Calculated properties

## O3-type sodium thiochromite
SevenNet-0 (machine-learned potential) results
formation enthalpy: -0.96 eV atom⁻¹

## Ca$_2$NI (R-3m), -1% uniaxial strain along [11-20]
PBEsol results
lattice parameter a: 3.756 Å
c lattice constant: 21.65 Å
ρ$_{calc}$: 4.192 g/cc
⟨d$_{NN}$⟩: 2.655 Å
shortest Ca–X distance (X in the first shell): 2.460 Å
d$_{max}$ from Ca to its first coordination shell: 2.485 Å
experiment: unstrained Ca2NI (R-3m): a = 3.809, c = 21.795 Å

## silicon dioxide (SiO$_2$) (Pna2$_1$), +1.5% uniaxial strain along [001]
PBE results
d$_{max}$ from O to its first coordination shell: 1.626 Å
mean strain normal to the load axis: -0.072 %

## HfTaCN (Pmn2$_1$)
PBEsol results
V/N: 11.5 A^3/atom

## Li2CdSiSe4 (I-4)
PBEsol results
harmonic average of the effective mass of holes over crystal directions: 0.943 m_e

## SnSiO$_4$ (F-43m)
LDA results
Poisson's ratio (Voigt–Reuss–Hill average): 0.394
longitudinal wave velocity of the polycrystalline aggregate: 7.299 km s⁻¹
speed of sound (shear waves, polycrystal): 3.055 km s⁻¹
Debye temperature from elastic wave velocities: 369.7 K

## α-disodium disulfide (P-62m), -3% uniaxial strain along [1-100]
HSE06@PBE results
calculated min. direct gap: 2.652 eV

## GaAlSb$_2$ (Pmn2$_1$)
PBEsol+D3 results
V/N: 28.4 A^3/atom

## ScNbO4 (P-4m2)
r2SCAN results
V/N: 10.6 A^3/atom

## Ti3AlC (Pm-3m)
LDA results
DOS within ~0.2 eV of E$_F$: 0.588 states/eV per atom

## Ge$_2$MoCrTe$_6$, two-dimensional (2D) nanosheet, +1% biaxial strain in its plane
PBE results
IP: 5.09 eV

## MgCd2Te3 (P3m1), -1% biaxial strain in the (0001) plane
PBEsol results
V/N: 33.5 A^3/atom